DFT-HSE06 predicts that ordered CdSe0.75Te0.25 in P3m1 (-1.5% uniaxial strain along [0001]) has a computed minimum direct band gap of 1.040 eV.
DFT (LDA) gives LiAsNF in R3m a computed minimum direct band gap of 2.342 eV.
CHGNet 0.3.0 (machine-learned potential) predicts that ordered W0.5Mo0.5O3 in P4/mmm has a compression modulus of 199 GPa.
DFT-PBE gives ZrNiGe2Si2 in C2 a cell volume per atom of 16.2 A^3/atom.
DFT-PBEsol predicts that TaNbO5 in Pm (-1% uniaxial strain along [100]) has a cell volume per atom of 13.7 A^3/atom.
PET-OMAD-S (machine-learned potential) predicts that CdZnAsI in R3m (-3% biaxial strain in the (0001) plane, other dimensions held) has a strain energy of 19.84 meV/atom and a mean in-plane stress σ_∥ (positive = tensile) of -3.793 GPa.
HSE03 gives ordered TiSe0.5S0.5 in P-6m2 a computed band gap of 0.00 eV.
HSE06@PBE predicts that K3Cl2Br in I4/mmm (+3% uniaxial strain along [110], other dimensions held) has a computed band gap of 5.88 eV.
vdW-DF-C09 gives ordered Hf0.25Zr0.75O2 in Pmmm an electron effective mass of 0.77 m₀.
revPBE gives KSr2AsCl2 in P-6m2 a compression modulus of 23 GPa.
DFT-HSE06 predicts that a 2D slab of ZnWO4 (-1% biaxial strain in its plane) has a computed minimum direct band gap of 5.329 eV.
HSE06@PBE predicts that ordered Mg0.25Zn0.75O in Pmm2 (-3% biaxial strain in the (001) plane, other dimensions held) has a computed band gap of 3.17 eV. Measurements on Mg0.25Zn0.75O (alloy, wurtzite, P63mc) find a band gap of 3.8 eV (film, 300 K, optical absorption).
DFT-PBE predicts that Zn6S5Se in P3m1 has a unit-cell parameter a of 3.880 Å, a lattice parameter c of 19.05 Å, a crystallographic density D_x of 4.222 g/cm³ and a mean nearest-neighbor separation of 2.364 Å.
DFT-PBE gives ordered Hf0.5Zr0.5SiO4 in I-4m2 a directionally averaged hole effective mass (harmonic mean) of 2.314 m₀.
DFT-PBEsol predicts that Hf6C5 in C2/m (+2.4% biaxial strain in the (001) plane, other dimensions held) has a mean nearest-neighbor separation of 2.256 Å, a shortest Hf–neighbor distance in the first coordination shell of 2.231 Å and a maximum distance from Hf to its first-shell neighbors of 2.384 Å.
DFT-PBEsol gives IrCo in R-3m (-0.8% biaxial strain in the (11-20) plane) a unit-cell parameter a of 2.622 Å, a lattice parameter c of 12.32 Å, a crystallographic density D_x of 16.95 g/cm³, a mean nearest-neighbor separation of 2.548 Å, a shortest Co–neighbor distance in the first coordination shell of 2.548 Å and a maximum distance from Co to its first-shell neighbors of 2.647 Å.
DFT-r2SCAN predicts that Sc2Ti2O7 in C2/m (remark: doubtful) has a directionally averaged hole effective mass (harmonic mean) of 1.373 m₀.
DFT-PBE gives Si3C2 in Imm2 (at 10 GPa) a maximum distance from Si to its first-shell neighbors of 2.811 Å and a volume strain ε_V of -7.667 %.
DFT-PBEsol predicts that HfNbTi2Si4 in Pmmm has a maximum distance from Hf to its first-shell neighbors of 2.965 Å.
DFT-PBEsol gives ordered NiGe0.125Si0.875 in Cm (-1.5% biaxial strain in the (001) plane) a cell volume per atom of 11.8 A^3/atom.
DFT-PBEsol gives PdNiGe2 in Pmn2_1 (-0.75% biaxial strain in the (001) plane) a unit-cell parameter a of 3.483 Å, a b-axis lattice constant of 5.499 Å, a lattice parameter c of 6.038 Å, a crystallographic density D_x of 8.913 g/cm³, a mean nearest-neighbor separation of 2.403 Å and a shortest Ni–neighbor distance in the first coordination shell of 2.412 Å.
PET-OMAD-S (machine-learned potential) gives NbMo3N4 in P-3m1 a cell volume per atom of 10.0 A^3/atom.
DFT-PBEsol gives theta-TaN (-3% biaxial strain in the (0001) plane, other dimensions held) a density of states within about 0.2 eV of the Fermi energy of 0.032 states/eV per atom, a strain energy of 59.27 meV/atom and a mean in-plane stress σ_∥ (positive = tensile) of -31.03 GPa.
DFT (LDA) predicts that PtNiSi in F-43m (at 15 GPa) has a density of states within about 0.2 eV of the Fermi energy of 0.570 states/eV per atom and an average v_F of 6.995 10⁵ m/s.